- ZrSb (Fm-3m, no. 225): DFT (PBEsol) compression modulus 100 GPa
- 3C-GaP: GW (G₀W₀@LDA) calculated Eg (direct) 2.642 eV; vs lab value: smallest direct gap 2.8 eV (zincblende, Γ15v to Γ1c)
- SiC (P3m1, no. 156), +1% uniaxial strain along [1-100]: DFT-LDA calculated band gap 0.51 eV; vs lab value: unstrained SiC (6H, P63mc): band gap 3.0 eV (indirect)
- LuBr2 (Fm-3m): PET-OMat-S (machine-learned potential) V/N 27.7 A^3/atom
- InBPSb (R3m, no. 160): r2SCAN+rVV10 speed of sound (shear waves, polycrystal) 3.031 km s⁻¹, Debye characteristic temperature from elastic data 358.8 K
- Cu (Fm-3m): DFT (PBEsol) electronic density of states near the Fermi level (within about 0.2 eV) 0.296 states/eV per atom, ⟨vF⟩ 10.99 10⁵ m/s, Hill shear modulus 58.80 GPa, E_VRH 157.7 GPa, elastic tensor component C11 205.4 GPa, elastic tensor component C12 145.4 GPa; vs lab value: shear modulus 46 GPa (99.90% pure), Young's modulus 124 GPa (wire), C11 168.4 GPa (single crystal, 300 K, adiabatic), C12 122 GPa (fcc)
- ZnSiN2 (R3m, no. 160): PBE+D3(BJ) lowest ω_opt(Γ) (< 0 if imaginary) 163.1 1/cm
- Al3BN4 (P-43m, no. 215): TPSS V/N 9.3 A^3/atom
- CdCl2-type CdBr2: rev-vdW-DF2 lowest ω_opt(Γ) (< 0 if imaginary) 75.78 1/cm, directionally averaged lattice thermal conductivity κL at 300 K 1.633 W/m·K, lattice thermal conductivity perpendicular to the c axis at 300 K 2.088 W/m·K, κL,c(300 K) 0.723 W/m·K, average κL at 300 K (isotopically pure) 1.638 W/m·K
- PbMgSeTe (R3m, no. 160): DFT (PBEsol) E_form -0.71 eV atom⁻¹
- Ta2NbN3 (P-6): r2SCAN meta-GGA (remark: doubtful) electronic density of states near the Fermi level (within about 0.2 eV) 0.093 states/eV per atom
- ordered Mg0.5Zn0.5O (P-6m2, no. 187), +2% uniaxial strain along [1-100]: PET-OMat-S (machine-learned potential) strain-induced change in total energy 1.504 meV per atom, stress along the uniaxial loading direction (positive for tension) 2.085 GPa
- D022 TaAl3 (I4/mmm), -2.4% biaxial strain in the (110) plane: DFT (PBEsol) (remark: without LO-TO splitting) highest phonon wavenumber at q = 0 (without LO–TO splitting) 405 1/cm
- shandite Rh3Sn2S2: PW91 E_form -0.51 eV atom⁻¹
- Ti2Ag (I4/mmm, no. 139): DFT (PBEsol) V/N 16.6 A^3/atom
- Ba2ZnN2 (I4/mmm, no. 139): DFT (PBEsol) calculated density 5.610 g/cm^3, average nearest-neighbor distance ⟨dNN⟩ 2.130 Å, lattice parameter along the a axis 4.124 Å, unit-cell edge length c 12.81 Å, ⟨dNN⟩ (Ba site, 5-fold coordination) 2.855 Å; vs lab value: a = 4.152, c = 13.055 Å (diffraction)
- Heusler LuPd2In (Fm-3m): DFT (PBEsol) electronic density of states near the Fermi level (within about 0.2 eV) 0.456 states/eV per atom, ⟨vF⟩ 7.293 10⁵ m/s, Hill shear modulus 40.27 GPa, E_VRH 109.3 GPa, elastic tensor component C11 157.8 GPa, elastic tensor component C12 112.3 GPa
- InGaAlP3 (P3m1, no. 156): DFT-LDA hole effective mass (harmonic mean over directions) 0.233 m_0
- CuWAl6 (P4/mmm): r2SCAN meta-GGA V/N 14.8 A^3/atom
- zinc-blende GaSb (F-43m), +3% uniaxial strain along [001]: SevenNet-l3i5+D3(BJ) (machine-learned potential) V/N 27.7 A^3/atom
- rock-salt LiCl (Fm-3m, no. 225): r2SCAN meta-GGA V/N 16.7 A^3/atom; vs lab value: volume 17.00 Å³/atom (diffraction)
- wurtzite BP (P63mc, no. 186), at 1.5 GPa: DFT (PBEsol) (remark: without LO-TO splitting) highest phonon wavenumber at q = 0 (without LO–TO splitting) 814 1/cm; vs lab value: BP (zinc blende, F-43m) at ambient pressure: highest zone-centre phonon 794 cm⁻¹ (300 K, Raman scattering)
- CoAuAl2 (Fm-3m), on the lattice of CoCuAl2: DFT (PBE) total magnetic moment per atom 0.00 μB/atom
- AlB2-type MoB2: DFT (PBEsol) lowest ω_opt(Γ) (< 0 if imaginary) 294.8 1/cm
- theta-TaN (P-6m2): r2SCAN meta-GGA lowest ω_opt(Γ) (< 0 if imaginary) 530.0 1/cm
- ordered Si0.5Sn0.5 (P-6m2, no. 187), +0.75% biaxial strain in the (0001) plane: GFN1-xTB (tight binding) V/N 27.5 A^3/atom
- rock-salt PbSe (Fm-3m, no. 225), -2% uniaxial strain along [001]: DFT (PBEsol) (remark: without LO-TO splitting) highest phonon wavenumber at q = 0 (without LO–TO splitting) 78 1/cm; vs lab value: unstrained PbSe (Fm-3m): zone-centre TO phonon 44 cm⁻¹ (300 K)
- PbFCl-type LaSF, -1.5% biaxial strain in the (001) plane: DFT (PBEsol) (remark: without LO-TO splitting) highest phonon wavenumber at q = 0 (without LO–TO splitting) 336 1/cm
- YB2 (P6/mmm, no. 191), on the lattice of LuB2: DFT (PBEsol) average nearest-neighbor distance ⟨dNN⟩ 2.103 Å, ⟨dNN⟩ (Y site, 12-fold coordination) 2.601 Å
- Ti2CSn MAX phase: DFT (PBE) electronic density of states near the Fermi level (within about 0.2 eV) 0.453 states/eV per atom
- TiNbC (R3m): DFT (PBEsol) directionally averaged resistivity–mean free path product 9.961 10⁻¹⁶ Ω m², ρ0λ within the basal plane 11.21 10⁻¹⁶ Ω m², product of resistivity and electron mean free path along the c direction 8.142 10⁻¹⁶ Ω m², Poisson's ratio (Voigt–Reuss–Hill average) 0.417
- Nb2CN (P4/mmm, no. 123): LDA (VWN) electronic density of states near the Fermi level (within about 0.2 eV) 0.415 states/eV per atom, ⟨vF⟩ 8.321 10⁵ m/s